{"formula": "CsRb2Au3Br6", "sg": "C2/m", "xc": "PBEsol", "ΔEf [eV/atom]": -1.0}
{"formula": "Fr2CuF5", "sg": "P4/mmm", "xc": "HSE06", "remark": "without LO-TO splitting", "highest-frequency Γ mode without LO–TO splitting [cm^-1]": 495}
{"formula": "NbMoSSe3", "sg": "P3m1", "xc": "LAK", "remark": "doubtful: it includes the strain energy of another functional's geometry", "ΔEf [eV/atom]": -0.8}
{"formula": "Y2ZrScP2", "sg": "Immm", "case": "+0.8% biaxial strain in the (001) plane", "xc": "PET-OMAD-S (machine-learned potential)", "remark": "without LO-TO splitting", "highest-frequency Γ mode without LO–TO splitting [cm^-1]": 267}
{"formula": "CaPbSO6", "sg": "P312", "xc": "r2SCAN", "frequency of the lowest Γ-point optical mode (negative values denote imaginary frequencies) [cm^-1]": 60.68}
{"formula": "Hf2Ge2SeS", "sg": "P4mm", "xc": "r2SCAN", "cell volume per atom [Å³ per atom]": 18}
{"formula": "Ta2Se3", "sg": "P2_1/m", "case": "ε_biax = -3% in the (010) plane", "xc": "r2SCAN", "first-shell Se bond distance (max.) [Å]": 2.911, "lattice strain Δd/d0 of the (010) planes [%]": 2.264}
{"formula": "Bi3O4I", "sg": "P4/mmm", "xc": "PBEsol", "remark": "doubtful", "harmonic mean of the directional hole effective masses [m_e]": 2.761}
{"formula": "Ba4RhAsBrCl", "sg": "P2/m", "case": "[010] axis strained uniaxially by +1%", "xc": "PBEsol", "frequency of the lowest Γ-point optical mode (negative values denote imaginary frequencies) [cm^-1]": 33.77}
{"formula": "hcp Fe", "sg": "P6_3/mmc", "case": "biaxially strained by +1.5% in the (11-20) plane, cell otherwise fixed", "xc": "PET-OMat-S (machine-learned potential)", "elastic strain energy [meV/atom]": 5.671, "mean in-plane stress (negative in compression) [GPa]": 5.251}
{"formula": "LiCaBr3", "sg": "R3c", "xc": "r2SCAN", "highest phonon frequency at q = 0 for the cell used in the calculation [cm^-1]": 257.3}
{"formula": "Be4Se3O", "sg": "P-43m", "xc": "r2SCAN", "cell volume per atom [Å³ per atom]": 14}
{"formula": "C2MgN2S2", "sg": "P2_1/c", "xc": "HSE12s", "calculated energy gap [eV]": 4.4}
{"formula": "GaS", "sg": "Pnnm", "measured": "GaS (P63/mmc): formation enthalpy -210 kJ/mol, or -1.09 eV/atom (298 K, thermochemical tables)", "xc": "LDA", "ΔEf [eV/atom]": -0.7}
{"formula": "Ca2BiBr", "sg": "R-3m", "case": "[0001] axis strained uniaxially by -1%", "xc": "PBEsol", "elastic strain energy [meV/atom]": 0.234, "σ (uniaxial, tension positive) [GPa]": -0.234}
{"formula": "Ba3Y2S6", "sg": "I4/mmm", "xc": "r2SCAN", "⟨ε∞⟩": 4.764, "isotropically averaged refractive index n(λ → ∞)": 2.183}
{"formula": "NaSr2AcTe4", "sg": "P2/m", "xc": "r2SCAN", "harmonic mean of the directional hole effective masses [m_e]": 0.543}
{"formula": "AcCuTeO6", "sg": "P312", "case": "under +2.4% shear between [11-20] and [0001]", "xc": "PBEsol+SOC", "maximum spin magnetic moment on a single atom [μ_B]": 0.887, "maximum absolute local orbital moment [μ_B]": 0.080}
{"formula": "BaPdCuGa", "sg": "R3m", "xc": "TM", "ΔEf [eV/atom]": -0.4}
{"formula": "GaAl2As2Sb", "sg": "I-4m2", "case": "[100] axis strained uniaxially by +0.75%", "xc": "r2SCAN", "remark": "without LO-TO splitting", "highest-frequency Γ mode without LO–TO splitting [cm^-1]": 372}
{"formula": "CaZrZnGa", "sg": "F-43m", "xc": "r2SCAN", "conduction-electron mean free path at 300 K [nm]": 2.231}
{"formula": "Hg2Zn4S3Se3", "sg": "P3m1", "case": "[0001] axis strained uniaxially by +1%", "xc": "HSE06", "calculated minimum vertical band gap [eV]": 1.462, "elastic strain energy [meV/atom]": 0.692, "σ (uniaxial, tension positive) [GPa]": 0.947}
{"formula": "Hf3FeCo2Pt6", "sg": "C2/m", "xc": "r2SCAN", "net spin moment [μB per atom]": 0.3}
{"formula": "RhSn2", "sg": "Fm-3m", "case": "+2% biaxial strain in the (001) plane, other dimensions held", "xc": "rev-vdW-DF2", "frequency of the lowest Γ-point optical mode (negative values denote imaginary frequencies) [cm^-1]": 118.3}